Calculated properties

CaScAsF2 (P63mc)
functional: r2SCAN, of the electrons alone, at long wavelengths
birefringence: 0.605
refr. index: 2.447

Al<sub>2</sub>GaCa<sub>3</sub>KGe<sub>3</sub>O<sub>14</sub> (Cm, No. 8)
functional: HSE06
theoretical minimum vertical gap between the valence and conduction bands: 5.35 eV

Sn5SeS4 (Cmc21)
functional: HSE06
theoretical minimum vertical gap between the valence and conduction bands: 1.75 eV
experiment: SnS0.8Se0.2 (alloy, orthorhombic, Pnma): smallest direct gap 1.2 eV (film, UV-Vis transmission)

ordered HfTe<sub>0.5</sub>SeS<sub>0.5</sub> (P2/m, No. 10), temperature: 300, bands: hse06, doping: 20
functional: r2SCAN's bands fitted to HSE06's (with spin-orbit coupling)
bandgap of the input band structure (HSE06 with spin-orbit coupling, negative if the bands overlap): 0.21 eV

Rb2Pd (Fm-3m), (331) surface
functional: r²SCAN
surface energy γ: 0.2 J/m^2

SnSc<sub>2</sub>Se<sub>4</sub> (Pnma, No. 62)
functional: r2SCAN+rVV10
elastic shear modulus: 23 GPa
Young's modulus: 60 GPa

Fe2Ga3N5 (I-4m2)
functional: PBEsol
formation energy: -0.3 eV per atom

Zr<sub>7</sub>Ca<sub>2</sub>O<sub>16</sub> (P-1, No. 2)
functional: HSE06
theoretical minimum vertical gap between the valence and conduction bands: 5.45 eV
theoretical band gap in the presence of spin-orbit coupling: 5.32 eV